Compound, Symmetry, System, experiment, Functional, Remark, Result
tetragonal Na2K2PoTe, #129, superlattice with 2/2 periodicity, -, PET-MAD-S 1.6 (machine-learned potential), -, average volume per atom 35.6 Å³/atom
IrSnPb, P4/mmm, 2 + 2 superlattice, -, r2SCAN, -, average DOS within approximately ±0.4 eV of the Fermi level 0.428 states/eV per atom
triclinic Pd4Mn4Co2PtFe, #1, superlattice with 2/2 periodicity, -, r2SCAN, not the ground state, total magnetic moment per atom 2.07 Bohr magnetons per atom
hexagonal BiAuCa, #186, -, BiAuCa (F-43m): volume = 26.80 Å³/atom (diffraction), r2SCAN, -, average volume per atom 26.3 Å³/atom
Ca2La2Zn2Al, R-3m, 2 + 2 superlattice, -, PET-OMat-S (machine-learned potential), -, bulk modulus K 30 GPa
wolframite-type magnesium wolframate, #13, -, "band gap = 4.06 eV (wolframite, direct, optical absorption)", HSE06, -, calculated band gap 4.95 eV
NaLiB2C2, P-6m2, 2 + 2 superlattice, -, PBEsol, -, E_f -0.21 eV/atom
BaPdAgBiSb, P4/nmm, 1 + 1 superlattice, -, vdW-DF-cx, -, average DOS within approximately ±0.4 eV of the Fermi level 0.386 states/eV per atom
NbSeTe, -, "two-dimensional crystal, 2L, θ = 0°, Se-over-hollow registry", -, r2SCAN+D3(BJ), doubtful, electron work function 5.19 eV
ZrScAl, P3m1, 2 + 2 superlattice, -, LDA, -, average volume per atom 19.6 Å³/atom
monoclinic AuPO2, #6, -, -, HSE06+D3, -, average distance d_avg from Au to the 2 nearest atoms 2.158 Å
monoclinic Ti2LiNaS4, #11, superlattice with 2/2 periodicity, -, HSE06, -, average DOS within approximately ±0.4 eV of the Fermi level 0.279 states/eV per atom
tetragonal PtNiCo6, #123, superlattice with 1/1 periodicity, -, PBEsol, -, average volume per atom 11.1 Å³/atom
monoclinic Al2Si2SbP, #6, superlattice with 1/1 periodicity, -, HSE06, -, orientationally averaged effective hole mass (harmonic average) 0.269 m_e
tetragonal AlWTa2, #123, -, -, LDA, -, average DOS within approximately ±0.4 eV of the Fermi level 0.609 states/eV per atom
AuGaS2, I-42d, -, -, mTASK, -, calculated band gap 0.83 eV